DFT results

tetragonal MnFe4B2P in I4/mcm, No. 140
functional: r2SCAN
per-atom electron population of the occupied P(3p) states: 3.8
occupied P 3p band center relative to the Fermi level: -5.96 eV

Y3Cu4Zn2 in Amm2
functional: r2SCAN
formation energy: -0.29 eV atom⁻¹

orthorhombic Pt3Ga2Sb in Cmcm, No. 63
functional: r2SCAN
interband imaginary permittivity ε″ at 0.5 eV: 93
interband imaginary permittivity ε″ at 0.75 eV: 56
interband imaginary permittivity ε″ at 1 eV: 37
interband imaginary permittivity ε″ at 1.25 eV: 26
interband imaginary permittivity ε″ at 1.5 eV: 18
interband imaginary permittivity ε″ at 2 eV: 11

tetragonal BaIr2GaGe in P4/nmm, No. 129
functional: r2SCAN
reflectance trough wavelength: 520 nm
reflectivity at the dip: 47 %

hexagonal ordered Li3As0.5P0.5 in P-6m2, No. 187
functional: r2SCAN
energy above the convex hull: 3 meV per atom
cohesive energy per atom: 2.77 eV atom⁻¹
ρ_calc: 2.00 g/cm³

SrWN3 in C2/m
functional: r2SCAN
cell volume per atom: 15.2 Å3/atom

triclinic CsAg2(SeO3)2 in P-1, No. 2
functional: HSE06
calculated electronic band gap: 0.79 eV

monoclinic PtAlTe4 in C2/m, No. 12
functional: r2SCAN+rVV10
unscreened Drude ħω_p: 3.14 eV
lowest bare plasma energy over all polarisations: 2.57 eV
energy of the lowest-lying plasmon: 17.92 eV
percentage of solar radiation absorbed by an opaque slab: 48 %
daylight transmittance of a 10 nm film: 21 %
width of the hyperbolic region: 0.00 eV

triclinic CuZnP2O7 in P-1, No. 2
functional: r2SCAN
first-neighbor distance r(P–O): 1.50 angstrom
first-neighbor distance r(Cu–O): 1.93 angstrom
first-neighbor distance r(Zn–O): 2.01 angstrom

orthorhombic ordered Hf0.5Ti0.5Nb7 in Cmmm, No. 65
functional: r2SCAN
formation energy: 0.03 eV atom⁻¹

tetragonal PrAgOSe in P4/nmm, No. 129
functional: r2SCAN
average QTAIM atomic volume of Ag: 19.1 Å³
average QTAIM atomic volume of Pr: 18.6 Å³
average QTAIM atomic volume of O: 13.4 Å³
average QTAIM atomic volume of Se: 28.1 Å³

hexagonal Zr2Co12Si7 in P-6, No. 174
functional: r2SCAN
density of states at the Fermi level: 0.58 per eV per atom

hexagonal ZnTi4N3 in P63/mmc, No. 194
functional: r2SCAN
shear modulus μ: 125 GPa
Young's modulus (Y): 310 GPa
Poisson's ratio (μ): 0.24
ρ_calc: 5.53 g/cm³
bulk modulus −V(∂P/∂V): 200 GPa
Ranganathan–Ostoja-Starzewski anisotropy index: 0.15

tetragonal NdZnAsO in P4/nmm, No. 129
functional: HSE06
remark: 4f levels left out
calculated minimum direct band gap: 1.61 eV
measured: band gap 1.9 eV (optical)

hexagonal LaNi4Al6 in P-6m2, No. 187
functional: r2SCAN
remark: metallic, and in good metals electrons carry most of the heat
Pugh's ratio B/G: 1.95
longitudinal wave velocity: 6.28 km s⁻¹
shear wave velocity: 3.46 km s⁻¹
average acoustic velocity: 3.86 km s⁻¹
Debye temp.: 466 K
glass limit of κ_lat: 1.2 W/m·K

Ba2Ga7Al in P-4m2
functional: r2SCAN
cell volume per atom: 22.4 Å3/atom

orthorhombic SiH2S in Pmmn, No. 59
functional: r2SCAN+rVV10
calculated minimum direct band gap: 3.94 eV

Ca2Al2O5 in Fmmm
functional: HSE06
calculated electronic band gap: 5.16 eV

monoclinic C6H13Cl2Fe2NO11 in Cc, No. 9
functional: r2SCAN+U+rVV10
elastic constant C46: 0.4 GPa

orthorhombic La6SnS4 in Cmcm, No. 63
functional: r2SCAN+rVV10
per-atom electron population of the occupied La(5d) states: 2.1
occupied La 5d band center relative to the Fermi level: -2.70 eV
per-atom electron population of the occupied La(4f) states: 0.2
occupied La 4f band center relative to the Fermi level: -2.27 eV
per-atom electron population of the occupied Sn(5s) states: 1.3
occupied Sn 5s band center relative to the Fermi level: -7.07 eV

cubic MnInF3 in Pm-3m, No. 221
functional: r2SCAN+U
avg. spin mag. moment per Mn (own + induced): 5 Bohr magnetons

orthorhombic NbVPt2 in Cmmm, No. 65
functional: r2SCAN
density of states at the Fermi level: 0.61 per eV per atom

orthorhombic CoNiPt2 in Cmmm, No. 65
functional: r2SCAN
density of states at the Fermi level: 0.70 per eV per atom

monoclinic Na3Ac2BiS6 in C2/m, No. 12
functional: r2SCAN+rVV10
density of states effective mass for electrons: 2.1 m_e
effective density of states for electrons at room temperature: 7.6e+19 cm⁻³
gap to the next-higher conduction band: 0.00 eV
hole mass: 1.6 m_e
hole DOS mass m_dh: 2.5 m_e
valence band effective density of states N_v at room temperature: 9.7e+19 cm⁻³